Simulation summary

Crystal & Space group & System & Functional & Remark & Result & measured \\
\hline
HfVSn2S8 & P3m1 & +0.5% biaxial strain in the (0001) plane & rev-vdW-DF2 & - & density of states within about 0.4 eV of the Fermi level 0.259 states/eV per atom; spin polarisation near the Fermi level 76.78 %; largest spin moment on one atom 1.187 μB; energy relative to the unstrained cell 0.495 meV/atom; mean in-plane stress, positive in tension 0.711 GPa & - \\
Ag$_2$Li$_2$S$_4$Ti & I-42m, #121 & uniaxial [001] strain of +2% & r²SCAN & - & volume 21.2 Å³ per atom & - \\
Cd$_3$Mg$_2$S$_3$Se$_2$ & R3m, #160 & - & HSE & - & theoretical smallest direct gap 1.954 eV & - \\
BeSeTe$_2$Zn$_2$ & P3m1, #156 & - & HSE & - & volume 24.7 Å³ per atom & - \\
CuTa & Cmcm, #63 & - & MACE-MPA-0 (machine-learned potential) & doubtful: it relaxed to a cell whose proportions differ from the given one's by over 8% & volume 15.1 Å³ per atom & - \\
CoInMgZr & P4$_2$22, #93 & - & PBEsol+DMFT & - & largest lasting moment of a d shell in the paramagnet 0.166 μB; largest instantaneous moment of a d shell 1.479 μB; mass enhancement of the quasiparticles 1.190 & - \\
FeZn & P4/mmm & - & MS-PBEl & - & net magnetic moment 1.19 μB per atom & - \\
HgMgTe$_4$Zn$_2$ & R3m, #160 & - & MACE-MPA-0+D3(BJ) (machine-learned potential) & - & bulk modulus 46 GPa & - \\
Ge$_2$SSe & - & two-dimensional (2D) nanosheet & HSE06@PBE & - & theoretical smallest direct gap 1.505 eV & - \\
C52H46O4 & P-1 & - & r2SCAN+D3(BJ) & doubtful: the cell isn't fully relaxed & theoretical smallest direct gap 2.057 eV & - \\
CdMgTe$_2$ & P-3m1, #164 & - & r²SCAN & - & elastic constant C33 94.82 GPa; elastic constant C44 5.61 GPa; Poisson's ratio (Hill average) 0.389; longitudinal speed of sound in a polycrystal 3.391 km/s; transverse speed of sound in a polycrystal 1.447 km/s; elastic Debye temperature 161.4 K & - \\
AgO$_3$Y & R-3c, #167 & constrained to the YCuO$_3$ lattice & GGA-PBEsol & doubtful & density of states within about 0.2 eV of the Fermi level 0.124 states/eV per atom & - \\
AgBiS$_2$ & R3m, #160 & - & MN15 & doubtful: it relaxed to a cell whose proportions differ from the given one's by over 8% & volume 25.0 Å³ per atom & AgBiS2 (P-3m1): volume = 22.79 Å³/atom (diffraction) \\
K$_2$O$_7$SrTa$_2$ & I4/mmm, #139 & - & r²SCAN & - & theoretical smallest direct gap 3.059 eV & - \\
Cu$_2$NaS$_4$V & P-42m, #111 & - & GLLB-SC & - & theoretical smallest direct gap 1.898 eV & - \\
ReSSe$_5$W$_2$ & Cm, #8 & +3% equibiaxial strain in (001), other strain components zero & DFT-LDA & - & density of states within about 0.2 eV of the Fermi level 0.555 states/eV per atom & - \\
BiGa$_2$Sb & Pmm2, #25 & - & PET-MAD-S 1.6 (machine-learned potential) & - & volume 30.5 Å³ per atom & - \\
GeNiPtSi & P4mm, #99 & - & DFT-LDA & - & density of states within about 0.2 eV of the Fermi level 0.246 states/eV per atom; mean Fermi velocity 6.084 10⁵ m/s & - \\
Ge$_3$Si$_2$Y$_2$ & C2/m, #12 & - & GGA-PBEsol & - & elastic Debye temperature 315.2 K & - \\
SeSr$_4$Te$_3$ & Cmmm, #65 & uniaxial [100] strain of -2.4% & PBEsol+D3 & - & hole mass (harmonic mean over directions) 0.357 m_e & - \\
Nb2SeS & Fmm2 & - & r²SCAN & - & density of states within about 0.4 eV of the Fermi level 0.639 states/eV per atom; energy relative to the Pmm2 order with 25% unlike pairs 10.04 meV/atom & - \\
GeNiTm & P6$_3$/mmc, #194 & - & PBEsol+DMFT & - & largest lasting moment of a d shell in the paramagnet 0.079 μB; largest instantaneous moment of a d shell 1.017 μB; mass enhancement of the quasiparticles 1.207 & - \\
CuO$_6$V$_2$ & P-1, #2 & - & HSE & - & net magnetic moment 0.11 μB per atom & - \\
BaHgZn2 & R3m & - & r2SCAN+SOC & - & theoretical band gap 0.00 eV & - \\